crystal, space group, system, theory, remark, result, lab value
MgO, R3m, -, HSE06 hybrid DFT, -, formation enthalpy -2.7 eV per atom, "MgO (Fm-3m): formation enthalpy -601.6 kJ/mol (298 K, microcrystal)"
wurtzite GaN, -, "ε_[1-100] = +1.2%, uniaxial", GFN1-xTB (tight binding), -, mean atomic volume 13 Å³ per atom, unstrained GaN (P63mc): volume 11.52 Å³/atom (diffraction)
CN2OS2, P212121, pressurized to 2 GPa, HSE06+D3(BJ), -, computed E_g^dir 3.526 eV, -
IrClBr3, Cc, -, HSE06+D3(BJ), -, magnetization M 0.2 μB per atom, -
Be2C3, Pnnm, -, DFT (PBEsol), without LO-TO splitting, highest optical phonon frequency at Γ 1862 cm^-1, -
MnW3Ta2, R-3m, -, PBEsol+SOC, -, magnetization M 0.2 μB per atom, -
PdInCu, P21/m, -, HSEsol, -, computed band-gap energy 0.0 eV, -
Ga2AuPt3Mg4, C2, +1% isotropic strain within the (001) plane, DFT (PBEsol), -, electronic density of states near the Fermi level (within about 0.2 eV) 0.315 states/eV per atom; total energy per atom referenced to zero strain 1.821 meV/atom; average in-plane stress (σ_xx + σ_yy)/2 (tensile > 0) 1.666 GPa, -
TaLuN2O, Ima2, -, DFT (PBEsol), -, total (electronic + ionic) dielectric constant 107, -
ordered SrSe0.5Te0.5, P4/mmm, -, rev-vdW-DF2, -, formation enthalpy -1.9 eV per atom, -
NiPSe3, C2/m, +3.6% biaxial (001) strain at constant perpendicular cell length, rVV10, not the ground state, electronic density of states near the Fermi level (within about 0.2 eV) 0.442 states/eV per atom; DOS spin polarization near E_F 18.46 %; largest local spin magnetic moment μ_spin 1.115 Bohr magnetons; total energy per atom referenced to zero strain 23.35 meV/atom; average in-plane stress (σ_xx + σ_yy)/2 (tensile > 0) 4.429 GPa, -
RhAsTe, Pmn21, -, HSE03, -, computed band-gap energy 0.0 eV, -
Mg2PtAg, Cmmm, -, PET-MAD-S 1.6 (machine-learned potential), -, Voigt–Reuss–Hill shear modulus 30.54 GPa; VRH Young's modulus 82.61 GPa; isotropic Poisson ratio (VRH) 0.353; longitudinal sound speed in the polycrystalline material 3.897 km/s; isotropic aggregate V_S 1.859 km/s; Debye temperature from elastic constants 244.4 K, -
GaCuPdBa, R3m, -1.5% isotropic strain within the (0001) plane, rev-vdW-DF2, -, computed band-gap energy 0.0 eV, -
CaLaPdCu, F-43m, -, vdW-DF-C09, -, mean atomic volume 22 Å³ per atom, -
Ni2YB2, C2/c, -, r2SCAN meta-GGA, -, a-axis length 8.377 angstrom; unit-cell edge length b 5.280 angstrom; lattice parameter c 6.802 angstrom; mass per unit volume 6.300 g/cm³; avg. NN distance r_NN 2.049 angstrom; cell angle beta (conventional cell) 127.0 °, -
Au5Nb, Cmmm, "ε_[001] = -1.6%, uniaxial", r²SCAN+D3(BJ), -, electronic density of states near the Fermi level (within about 0.2 eV) 0.769 states/eV per atom; total energy per atom referenced to zero strain 0.567 meV/atom; uniaxial tensile stress (negative in compression) -0.787 GPa, -
Cu3TaTi2, Pmmm, -, r²SCAN-L, doubtful: it relaxed to a cell whose proportions differ from the given one's by over 8%, mean atomic volume 14 Å³ per atom, -
InCsO2, R-3m, -, r²SCAN+D4, doubtful, m_h* (harmonic average over directions) 1.003 m₀, -
AlGaNP, P3m1, "ε_[11-20] = -1.5%, uniaxial", rSCAN, -, mean atomic volume 15 Å³ per atom, -
Ru3As7P5, P1, "ε_[010] = +1%, uniaxial", r2SCAN meta-GGA, doubtful, total (electronic + ionic) dielectric constant 22, -
Au3Sr2Ge, R-3m, -, HISS, -, mean atomic volume 23 Å³ per atom, -
K2H2Te, C2/c, -, HSE06 hybrid DFT, -, computed E_g^dir 4.122 eV, -
YLaSbN2, I4mm, -, SCAN, -, electronic density of states near the Fermi level (within about 0.2 eV) 0.720 states/eV per atom, -
CsSnFBr2, P21/m, -, DFT (PBEsol), -, mean atomic volume 30 Å³ per atom, -
NbTaSrCa3O9, P3m1, -, N12, -, "relative permittivity ε_r (electronic contribution, averaged over directions) 3.770; long-wavelength refractive index n_∞ averaged over polarisation directions 1.942; optical anisotropy Δn (n_e − n_o) -0.174", -
wurtzite CdS, P63mc, +2% uniaxial strain along [0001], r2SCAN meta-GGA, -, a-axis length 4.137 angstrom; lattice parameter c 6.902 angstrom; mass per unit volume 4.690 g/cm³; avg. NN distance r_NN 2.549 angstrom; shortest Cd–neighbor distance in the first coordination shell 2.549 angstrom; longest Cd–X distance (X = first-shell neighbor) 2.561 angstrom, "unstrained CdS (P63mc): density 4.82 g/cm³ (300 K); unstrained CdS (hexagonal, P63mc): a = 4.137 Å"
Hg5S2SeTe2, I-4m2, -, r2SCAN meta-GGA, -, mass per unit volume 7.673 g/cm³; avg. NN distance r_NN 2.675 angstrom; a-axis length 4.439 angstrom; lattice parameter c 30.79 angstrom; average of the 4 shortest interatomic distances from the Hg site 2.704 angstrom, -
Zn5S2SeTe2, Cm, -, DFT (PBEsol), -, formation enthalpy -0.6 eV per atom, -
CuGa3As2Te2, P-4m2, "+1% biaxial strain in the (110) plane, other dimensions held", mBJ, -, computed band-gap energy 0.6 eV, -
Lu2SiS, R-3m, -, HSE06 hybrid DFT, without LO-TO splitting, highest optical phonon frequency at Γ 341 cm^-1, -
chalcopyrite Ga0.5Al0.5As, I-42d, -, r2SCAN meta-GGA, -, mass per unit volume 4.483 g/cm³; avg. NN distance r_NN 2.456 angstrom; a-axis length 5.673 angstrom; lattice parameter c 11.35 angstrom; average of the 4 shortest interatomic distances from the As site 2.457 angstrom, -